Simulation summary

Pb2SrCs2Se4 (C2/m, No. 12) / DD-RSH-CAM / calculated E_g: 2.13 eV
ZnBeTe2 (Pmn21, No. 31), uniaxially strained by -1.2% along [001] / r2SCAN+D3(BJ)-ATM / calculated E_g: 2.23 eV
Ru5Ge (P-3m1, No. 164), using the Fe5Ge cell parameters / HSE06 hybrid DFT / calculated E_g: 0.00 eV
ordered CuIn0.5Ga0.5Se1.5S0.5 (P1, No. 1) / rSCAN / calculated E_g: 0.43 eV
Zn2Sc6O (Fm-3m) / HSEsol / calculated E_g: 0.00 eV
In4AlP4Bi (Imm2) / BEEF-vdW / calculated E_g: 0.00 eV
ZnPtCoZr (F-43m, No. 216), using the ZrCoNiZn cell parameters / r2SCAN meta-GGA / calculated E_g: 0.00 eV
CdCa2TeO6 (R3, No. 146) / DD-PBE0 / calculated E_g: 4.61 eV; vs experiment: CdCa2TeO6 (P21/c): band gap = 3.9 eV (powder, diffuse reflectance)
ZnRu3 (P-6m2, No. 187), (10-10)-plane biaxial strain: -1% / DFT (PBEsol) / calculated E_g: 0.00 eV
Zn2CdBe2S5 (R3m, No. 160), at a pressure of 4 GPa / r2SCAN meta-GGA / calculated E_g: 2.73 eV
InAl3As4 (Amm2) / DFT-LDA / calculated E_g: 0.96 eV
AlB3N4 (P-43m, No. 215), at a pressure of 16 GPa / HSE06 hybrid DFT / calculated E_g: 5.07 eV